TlI (Cmcm): theory against experiment

Electronic dielectric constant. Calculations give 6.5 with r²SCAN+rVV10 shifted to the HSE06 gap, 5.94 with r2SCAN meta-GGA and 6.94 with r²SCAN shifted to the HSE06 gap + SOC. Experiment gives 7.7 (square of refractive index, labelled sodium D line).

Density. Calculations give 6.83 g/cm³ with r²SCANh, 6.48 g/cm³ with DFT (PBE), 7.2 g/cm³ with r²SCAN+rVV10, 6.84 g/cm³ with r2SCAN meta-GGA, 7.12 g/cm³ with optB86b-vdW, 7.43 g/cm³ with HSE06+D3 and 7.059 g/cm³ with rev-vdW-DF2. Experiment gives 7.09 g/cm³ (yellow) and 7.1 g/cm³ (298 K).

Cohesive energy. Calculations give 2.63 eV/atom with r²SCAN+rVV10, 2.32 eV/atom with DFT (PBE) and 2.42 eV/atom with r2SCAN meta-GGA. Measurements give 2.1 eV per atom and 425 kJ/mol, or 2.2 eV per atom (heats of formation).

Static dielectric constant. Calculations give 20.4 with r²SCAN+rVV10 and 22.3 with r2SCAN meta-GGA. Measurements give 20.7 (orthorhombic, 293 K, at 10 kHz).

Bulk modulus. Calculations give 18.14 GPa with DFT (PBEsol), 18.55 GPa with r²SCAN+rVV10, 22.8 GPa with DFT-LDA, 16.8 GPa with optB88-vdW and 16.42 GPa with rev-vdW-DF2. In the lab it is 17.1 GPa.

Band gap. Calculations give 2.53 eV with r2SCAN meta-GGA, 2.82 eV with G0W0 with spin-orbit coupling, 2.01 eV with r²SCAN+SOC, 2.98 eV with GW (G0W0@PBEsol), 2.00 eV with optB86b-vdW, 1.84 eV with DFT-LDA, 2.06 eV with optB88-vdW, 2.08 eV with DFT (PBE), 1.84 eV with DFT (PBEsol), 2.11 eV with revTPSS, 2.62 eV with HSE06 hybrid DFT, 1.98 eV with rev-vdW-DF2, 3.02 eV with GW (G0W0@PBE) and 2.98 eV with r²SCANh. In the lab it is 2.8 eV, 2.79 eV and 2.87 eV (single crystal, 2 K, polarised reflectance).